Calculated properties

compound & space group & case & measured & functional & remark & result \\
\hline
Mg3NSb & Pm-3m & +1.6% biaxial strain in the (001) plane, other dimensions held & Mg3NSb (Pm-3m): smallest direct gap = 1.3 eV (film, 295 K, optical absorption onset) & DFT-HSE06 & - & calculated minimum vertical band gap 1.486 eV \\
CsKCaH4 & I4mm & - & - & DFT-HSE06 & - & calculated bandgap energy 4.2 eV \\
MnPb4 & Im-3m & - & - & DFT-r2SCAN & - & c44 12.94 GPa; largest local magnetic moment (spin contribution) 4.106 μB; isotropic Poisson ratio (VRH) 0.325; longitudinal acoustic velocity (polycrystalline average) 2.586 km s⁻¹; transverse elastic wave velocity in the polycrystal 1.318 km s⁻¹; Debye temperature derived from elastic moduli 141.6 K \\
MgZr2O5 & Cmcm & - & - & r²SCAN+D3(BJ)-ATM & doubtful & directional harmonic mean hole mass ⟨1/mh*⟩⁻¹ 1.205 m₀ \\
OsAu5 & Cmmm & - & - & DFT-r2SCAN & - & minimum optical phonon frequency ω_min at the Γ point (imaginary modes negative) 67.72 1/cm \\
Ca4AlGa3O10 & Fmm2 & - & - & DD-RSH-CAM & - & calculated minimum vertical band gap 6.187 eV \\
HfTiBS & P-3m1 & - & - & MACE-MPA-0 (machine-learned potential) & - & G_VRH 102.3 GPa; isotropic Young's modulus in the Voigt–Reuss–Hill (VRH) scheme 251.3 GPa; c11 276.6 GPa; c12 86.58 GPa; c13 91.66 GPa; c33 294.3 GPa \\
TiSnTe4 & P3m1 & +0.75% biaxial strain in the (0001) plane & - & r²SCAN+SOC & - & average DOS within approximately ±0.2 eV of the Fermi level 0.436 states/eV per atom \\
Co4AlIn2Ge & Pmmm & - & - & optB88-vdW & - & average DOS within approximately ±0.2 eV of the Fermi level 0.508 states/eV per atom; spin polarisation near the Fermi level 32.59 %; largest local magnetic moment (spin contribution) 0.587 μB \\
gupeiite (Fe3Si) & - & -1.6% [001] uniaxial strain & unstrained Fe3Si (DO3, Fm-3m): saturation moment per atom = 1.2 μB (extrapolated to 0 K) & LDA+SOC & - & net magnetization 1.2 Bohr magnetons per atom \\
Ir4In4AlB & C2/m & - & - & DFT-HSE06 & - & calculated bandgap energy 0.0 eV \\
tau-MnAl & P4/mmm & (110) in-plane biaxial strain of -1.6% & - & DFT-PBEsol & without LO-TO splitting & highest optical phonon frequency at Γ 357 1/cm \\
Y3Sc2Ga2N7 & R-3m & - & - & PET-MAD-S 1.6 (machine-learned potential) & - & G_VRH 81.55 GPa; isotropic Young's modulus in the Voigt–Reuss–Hill (VRH) scheme 212.3 GPa; c11 321.5 GPa; c12 130.0 GPa; c13 86.20 GPa; c33 357.7 GPa \\
BaBO3 & P1 & - & - & DFT-HSE06 & - & calculated minimum vertical band gap 5.799 eV \\
ZrPd2P2 & P-3m1 & - & - & HSEsol & without LO-TO splitting & highest optical phonon frequency at Γ 341 1/cm \\
CuMg2As2O8 & P-1 & - & - & LDA+U & - & largest local magnetic moment (spin contribution) 0.690 μB \\
Rb2InLaI6 & R3 & external pressure of 1 GPa & - & DFT-PBEsol & without LO-TO splitting & highest optical phonon frequency at Γ 137 1/cm \\
SrPtZn & P6_3/mmc & - & - & DFT-HSE06 & - & minimum optical phonon frequency ω_min at the Γ point (imaginary modes negative) 53.62 1/cm \\
LiTiPtTl & F-43m & - & - & RPA@r²SCAN & - & ΔHf -0.5 eV/atom \\
GaAl4P3As2 & R3m & - & - & DFT-PBEsol & without LO-TO splitting & highest optical phonon frequency at Γ 451 1/cm \\
BaPt2As & I-42d & -3% [110] uniaxial strain & - & DFT-r2SCAN & without LO-TO splitting & highest optical phonon frequency at Γ 316 1/cm \\
VPt & P4/mmm & (001) in-plane biaxial strain of -2% & - & DFT-r2SCAN & - & out-of-plane strain normal to (001) 1.415 % \\
AgIn5 & P-62m & - & - & BEEF-vdW & - & average DOS within approximately ±0.2 eV of the Fermi level 0.453 states/eV per atom \\
NaMgRhH6 & F-43m & - & - & MACE-MPA-0 (machine-learned potential) & - & minimum optical phonon frequency ω_min at the Γ point (imaginary modes negative) -100.4 1/cm \\